Experiment gives Fe3Pt (Pm-3m) a = 3.727 Å. rev-vdW-DF2 gives L12 Fe3Pt (Pm-3m, cubic) an a-axis length of 3.710 Å.
HSE gives CeRu4Sb12 (Im-3, cubic) an enthalpy of formation of -0.50 eV/atom.
When SrAl2O4 (P21) is measured, the formation enthalpy is -2338.9 kJ/mol, or -3.463 eV/atom (α, 298 K). r²SCAN predicts that SrAl2O4 (strontium aluminate) (P21, monoclinic) has an enthalpy of formation of -3.32 eV/atom.
r²SCAN gives B11 TiAu a crystal cohesive energy of 4.52 eV/atom.
HSEsol predicts that LaTi2Al20 (Fd-3m) has a Debye temperature TD of 594 K.
Experiment gives BaF2 (Fm-3m) a zone-centre LO phonon of 334 cm⁻¹ (fluorite, far-IR reflectance). GGA-PBEsol predicts that cubic barium fluoride (Fm-3m, cubic) has a highest Γ-point phonon frequency including LO-TO splitting of 337 cm^-1 and a νLO(Γ) of 337 cm^-1.
HSE predicts that double perovskite barium magnesium tungstate (Fm-3m, cubic) has an ε∞ of 4.04.
r2SCAN, Reuss's bound, as under hydrostatic pressure gives GdFe3(BO3)4 (R32) a bulk modulus K of 173 GPa.
In experiments on Mn3B4 (Immm), the volume is 8.24 Å³/atom (diffraction). PET-OMat (a learned potential that was trained on PBE), at its own relaxed structure and not DFT's predicts that Mn3B4 (Immm, orthorhombic) has a mean atomic volume of 7.9 A^3/atom.
Measurements on Mn4Nb2O9 (P-3c1) find a volume of 11.77 Å³/atom (diffraction). r2SCAN0 gives Mn4Nb2O9 (P-3c1, trigonal) a mean atomic volume of 11.5 A^3/atom.
LAK gives scandium aluminate perovskite a calculated smallest direct gap of 5.44 eV.
B3LYP gives Bi2I4O13 (P212121, orthorhombic) (r²SCAN-relaxed geometry) a calculated energy gap of 4.83 eV.
Measurements on SiC (F-43m) find a shear modulus of 192 GPa (zinc blende (3C, beta), quoted earlier experiment), a Young's modulus of 414 GPa (polycrystal, chemically vapor-deposited), a Poisson's ratio of 0.19 (β), a C11 of 390 GPa (cubic) and a C12 of 142 GPa (zinc blende (3C, beta), quoted earlier experiment). r2SCAN+rVV10 gives zinc blende silicon carbide an orientation-averaged shear modulus G of 203 GPa, a polycrystalline Young's modulus E of 470 GPa, an isotropic Poisson's ratio of 0.158, a C11 of 414 GPa, a C12 of 137 GPa and a C13 of 137 GPa.
Measurements on BeO (P63mc) find a = 2.698, c = 4.377 Å (bromellite (zincite type), 299 K, X-ray diffraction). r²SCAN predicts that wurtzite beryllium oxide has an a-axis length of 2.690 Å and a c of 4.370 Å.
GGA-PBE gives K2CuNbS4 (Fddd) an enthalpy of formation of -1.08 eV/atom.
GGA-PBEsol predicts that C15 ytterbium dialuminide has an enthalpy of formation of -0.44 eV/atom.